PBEsol predicts that Ca₂O₃SSr₂ (Imm2) has a cell volume per atom of 17.9 Å³ per atom. r2SCAN predicts that Pt₂Rh₃Ru₂ (C2/m) has a cell volume per atom of 14.1 Å³ per atom. PBEsol predicts that BrCs₅H₄ (C2/m) has a cell volume per atom of 34.3 Å³ per atom. HSE06 predicts that La₄PSe₃ (I4/mmm) has a cell volume per atom of 27.9 Å³ per atom. r2SCAN gives GeSe₈Si₂Sn (C2) a cell volume per atom of 28.5 Å³ per atom. PBEsol gives Cu₂HgO₄Si (Pmn2₁) a cell volume per atom of 11.9 Å³ per atom. r2SCAN+D3(BJ) predicts that F₆Li₂Si (P321) has a cell volume per atom of 9.5 Å³ per atom. r2SCAN gives Bi₃In₃Se₅Te (Cm) a cell volume per atom of 31.2 Å³ per atom. PET-OMAD-S (machine-learned potential) gives LaSiZn (P6̄m2) a cell volume per atom of 21.6 Å³ per atom. r2SCAN predicts that Cd₃Hg₆S₂Te₈Zn (Cm) has a cell volume per atom of 32.6 Å³ per atom. PET-OMat-S (machine-learned potential) gives Mo₃Si₄Tb₂ (P2₁/c) a cell volume per atom of 16.9 Å³ per atom. rev-vdW-DF2 predicts that Al₂O₁₁Sn₄ (P1̄) has a cell volume per atom of 12.7 Å³ per atom. r2SCAN+rVV10 predicts that Mo₂STe₅W (Cm) has a cell volume per atom of 24.9 Å³ per atom. PBEsol gives KInO2 (P63/mmc) a cell volume per atom of 14.4 Å³ per atom. PET-OMAD-S+D3(BJ) (machine-learned potential) predicts that CaCs₂S₃SeZn₂ (Cm) has a cell volume per atom of 24.9 Å³ per atom. PET-OMat-S (machine-learned potential) predicts that CeCoGe₃ (I4mm) has a cell volume per atom of 18.2 Å³ per atom. Measurements on it find a volume of 18.34 Å³/atom (diffraction). PET-OMAD-S (machine-learned potential) predicts that BaBi₂Ni₂O₁₂Sr₃ (P4̄m2) has a cell volume per atom of 12.9 Å³ per atom. r2SCAN predicts that TiTaW2 (Imm2) has a cell volume per atom of 16.5 Å³ per atom. HSE06 gives MgSiTe₄Tl₂ (I4̄2m) a cell volume per atom of 32.3 Å³ per atom. PET-OMAD-S (machine-learned potential) gives YCuS2 (Pnma) a cell volume per atom of 20.0 Å³ per atom. Experiment gives it a volume of 21.06 Å³/atom (diffraction). MACE-MPA-0 (machine-learned potential) predicts that PtSr₃ (R3̄c) has a cell volume per atom of 43.1 Å³ per atom. N12 predicts that NbSc₂Zn (P4/mmm) has a cell volume per atom of 19.1 Å³ per atom. r2SCAN+SOC predicts that GaIr₂SiY (P4/nmm) has a cell volume per atom of 17.1 Å³ per atom. SevenNet-0 (machine-learned potential) predicts that Cd₄MgS₃Te₂ (Cm) has a cell volume per atom of 29.3 Å³ per atom. SevenNet-l3i5 (machine-learned potential) gives Hf2Zn2Ga (P4/mbm) a cell volume per atom of 17.5 Å³ per atom. HSE06 gives Ba₂BiIrO₆ (P1̄) (remark: doubtful) a cell volume per atom of 15.2 Å³ per atom. r2SCAN gives LaPtSbO6 (P312) a cell volume per atom of 14.0 Å³ per atom. PBEsol gives In₅NiRh₄ (P4/mmm) a cell volume per atom of 16.0 Å³ per atom. r2SCAN predicts that MoN2 (P-6m2) has a cell volume per atom of 9.4 Å³ per atom. PBEsol gives AgCuO₆V₂ (Immm) a cell volume per atom of 9.7 Å³ per atom. r2SCAN+SOC gives Al₂GaIn₂Pt (P4̄m2) a cell volume per atom of 20.3 Å³ per atom. PET-OMat-S (machine-learned potential) predicts that La₂Sb₂Y (P4/mbm) has a cell volume per atom of 31.7 Å³ per atom.